Crystal	Symmetry	Case	Method	Remark	Result	lab value
Ge₂Bi₂Se₅	Cm, #8	-	PET-MAD-S 1.6 (machine-learned potential)	-	lowest optical phonon frequency at Γ (imaginary shown as negative) -94.83 cm^-1	-
LiLaMn2F8	I422	-	PBE+U	-	largest single-site spin moment (m_max) 4.690 Bohr magnetons	-
Bi2Te2Se	-	sheet, -0.8% biaxial strain in its plane	SCAN	doubtful: the k-points may have missed a band edge, or a crossing of bands	ionization potential 5.40 eV	-
In₂Ag₂Si	Cm, #8	at a pressure of 4 GPa	DFT-LDA	-	cell volume per atom 18.0 Å^3/atom	-
Sn₂Fe₃Mo₃	Amm2, #38	under uniaxial strain of -1.2% in the [001] direction	DFT (PBE)	-	density of states within about 0.2 eV of the Fermi energy 0.581 states/eV per atom; near-EF spin polarization 5.11 %; largest single-site spin moment (m_max) 2.457 Bohr magnetons	-
Nb₂S₅	I4/mmm, #139	at a pressure of 4 GPa	DFT (PBEsol)	-	cell volume per atom 30.8 Å^3/atom	-
alpha-diplatinum silicide	-	at a pressure of 10 GPa	DFT (PBE)	-	lattice parameter a 3.919 Å; c 5.892 Å; density 15.35 g/cm3; mean nearest-neighbour (NN) spacing 2.451 Å; min. Pt–1NN distance 2.451 Å; longest Pt–X distance (X = first-shell neighbor) 2.946 Å	Pt2Si (ZrH2 type, I4/mmm) at ambient pressure: a = 3.93, c = 5.92 Å; Pt2Si (α, ZrH2 type, I4/mmm) at ambient pressure: density 15.196 g/cm³ (at 34 at.% Si, X-ray density)
YFe2CoH6	Amm2	-	DFT-LDA	-	calculated band gap 0.00 eV	-
TaAuPb₂O₆	Fm3̄m, #225	-	DFT (PBEsol)	-	density of states within about 0.2 eV of the Fermi energy 0.264 states/eV per atom	-
rock-salt indium nitride	-	-	DFT (PBE)	without LO-TO splitting	highest-frequency Γ mode without LO–TO splitting 251 cm^-1	InN (F-43m): highest zone-centre phonon 457 cm⁻¹ (film, Raman scattering)
Ta3SbO10	Pm	+1.6% uniaxial strain along [100], other dimensions held	DFT (PBEsol)	doubtful	directionally averaged hole effective mass (harmonic mean) 4.784 m₀	-
Bi₂NbO₆	Pbca, #61	at a pressure of 10 GPa	r²SCAN+D3(BJ)-ATM+SOC	-	density of states within about 0.4 eV of the Fermi energy 0.365 states/eV per atom	-
nickel monosilicide	Pmmn, #59	under uniaxial strain of +2.4% in the [010] direction	DFT-LDA	-	density of states within about 0.2 eV of the Fermi energy 0.262 states/eV per atom; mean Fermi velocity ⟨vF⟩ 5.789 10⁵ m/s; energy relative to the unstrained structure 1.395 meV atom⁻¹; tension-positive uniaxial stress 1.727 GPa	-
Al₅Cu₂Ni₂Ir	Cm, #8	+2% (001) biaxial strain	DFT (PBE)	-	lattice parameter a 12.28 Å; unit-cell edge length b 4.115 Å; c 6.791 Å; density 6.629 g/cm3; mean nearest-neighbour (NN) spacing 2.468 Å; min. Al–1NN distance 2.411 Å	-
SnPbSeTe	R3m, #160	-3.6% (0001) biaxial strain	DFT (PBEsol)	-	lattice strain perpendicular to the (0001) planes 3.937 %	-
V₂Hf₃CN₄	R3m, #160	-	PET-OMat-S (machine-learned potential)	-	lowest optical phonon frequency at Γ (imaginary shown as negative) 79.19 cm^-1	-
ScInN2	R-3m	+2% biaxial strain in the (11-20) plane	DFT (PBEsol)	-	lattice strain perpendicular to the (112̄0) planes -1.033 %	-
AgSbSSe	R3m, #160	-	LAK	doubtful: it includes the strain energy of another functional's geometry	enthalpy of formation -0.18 eV atom⁻¹	-
ZrHfN₂	Pmma, #51	-	DFT (PBE)	-	density of states within about 0.2 eV of the Fermi energy 0.273 states/eV per atom	-
VHfN₂	P6̄m2, #187	-	DFT-LDA	-	density of states within about 0.2 eV of the Fermi energy 0.432 states/eV per atom; mean Fermi velocity ⟨vF⟩ 3.336 10⁵ m/s	-
indium monoselenide	I4/mcm, #140	-	DFT (PBE)	-	lowest optical phonon frequency at Γ (imaginary shown as negative) -35.60 cm^-1	-
Al₅GaP₃As₃	P3m1, #156	+1% (0001) biaxial strain	r2SCAN meta-GGA	-	CBM effective mass 0.35 m₀	-
ZnPbS₂	P6̄m2, #187	-	rev-vdW-DF2	-	cell volume per atom 27.7 Å^3/atom	-
TaY₃O₇	Cmcm, #63	-	DFT (PBEsol)	-	longest O–X distance (X = first-shell neighbor) 2.347 Å	-
ZrS2	P-3m1	-	PBE+D3(BJ)	-	stiffness matrix element C33 46.52 GPa; stiffness matrix element C44 12.84 GPa; Poisson's ratio νH in the Hill approximation 0.214	-
fluorite-type nickel disilicide	-	-	WC	-	density of states within about 0.2 eV of the Fermi energy 0.296 states/eV per atom; mean Fermi velocity ⟨vF⟩ 6.632 10⁵ m/s	-
Cd₂SSe	I2₁2₁2₁, #24	+2% (001) biaxial strain	DFT-LDA	-	directionally averaged hole effective mass (harmonic mean) 0.124 m₀	-
hexagonal-diamond germanium	P6₃/mmc, #194	uniaxial [112̄0] strain of +2.4%, laterally clamped	DFT (PBE)	without LO-TO splitting	highest-frequency Γ mode without LO–TO splitting 266 cm^-1	unstrained Ge (4-layer polytype, P63/mmc): highest zone-centre phonon 299 cm⁻¹ (powder, Raman)
AlGaSc₂O₆	R3, #146	+3% (0001) biaxial strain	HSEsol	-	calculated direct band gap 5.930 eV	-
SbB5N6	R32	-	PET-MAD-S 1.6 (machine-learned potential)	doubtful: it includes the strain energy of another functional's geometry	enthalpy of formation -0.59 eV atom⁻¹	-
InBSb2	Pmma	-	r²SCAN+rVV10	-	density of states within about 0.2 eV of the Fermi energy 0.288 states/eV per atom	-
HgCaCl₃	R3c, #161	-	PBE+D3(BJ)	doubtful: it includes the strain energy of another functional's geometry	enthalpy of formation -1.60 eV atom⁻¹	-